Simulation summary

## ordered Mg0.25Zn0.75Te (I-42m)
HSE06 results
calculated min. direct gap: 2.46 eV
experiment: Mg0.25Zn0.75Te (alloy, F-43m): band gap = 2.4 eV (UV-vis-NIR transmittance)

## Zr5S2 (C2/c), (510) surface
r2SCAN results
γ_surf: 1.42 J m-2

## Sc3Ag4Al4 (Immm), (107) facet
r2SCAN results
γ_surf: 1.20 J m-2

## Nb3Al2 (I4/mmm), (105) surface
r2SCAN results
γ_surf: 1.96 J m-2